Calculations on α-gallium orthophosphate (biaxially strained by +2.4% in the (0001) plane) with LDA (remark: doubtful) yield a hole effective mass m$_h$* harmonically averaged over directions of 5.906 m_0.
With PET-OMAD-S+D3(BJ) (machine-learned potential), we obtain for Zn$_3$Bi$_2$S$_2$Cl$_8$ [C2/m, monoclinic] a formation energy per atom of -0.97 eV per atom.
When unstrained MgO (Fm-3m) is measured, the static permittivity is 9.8 (at 10 GHz). With GGA-PBE, we obtain for MgO [Fm-3m] (-0.8% biaxial strain in the (001) plane) a static dielectric constant of 10.4.
With PET-OMAD-S (machine-learned potential), we obtain for MgCdZnTe$_3$ [P3m1, trigonal] a compression modulus of 40 GPa.
With LDA, we obtain for ZrNbRu2Si2 [Pm] (at 8 GPa) an average DOS within approximately ±0.4 eV of the Fermi level of 0.614 states/eV per atom.
When NbN (Fm-3m) is measured, the C44 is 117 GPa (295 K, neutron scattering). Calculations on cubic niobium mononitride with GGA-PBEsol (remark: doubtful: the cell's symmetry or starting geometry may have kept it from a lower structure) yield an elastic constant C$_{44}$ of 91.19 GPa.
With MACE-MPA-0 (machine-learned potential), we obtain for CuAu-ordered In$_{0.5}$Ga$_{0.5}$P a mean atomic volume of 23.8 Å³ per atom.
Calculations on Tl$_4$AsF [R$\bar{3}$m, rhombohedral] with SevenNet-0 (machine-learned potential) yield a formation energy per atom of -0.51 eV per atom.
Calculations on Ba$_2$ZrMoO$_6$ [Fm$\bar{3}$m, cubic] (-3.6% strain applied along the [111] axis) with GGA-PBEsol (remark: doubtful) yield a maximum site-projected spin moment of 0.389 μB.
With B3LYP, we obtain for AgHg$_2$GaS$_4$ [Pmn2$_1$, orthorhombic] a computed electronic band gap of 1.58 eV.
Calculations on ordered Ge$_{0.25}$Si$_{0.75}$ [P$\bar{4}$m2, tetragonal] with HSE yield a computed electronic band gap of 0.95 eV.
Calculations on ScIn$_2$GaO$_6$ [R3, rhombohedral] (biaxially strained by +3% in the (10$\bar{1}$0) plane) with SevenNet-l3i5 (machine-learned potential) yield a mean atomic volume of 12.5 Å³ per atom.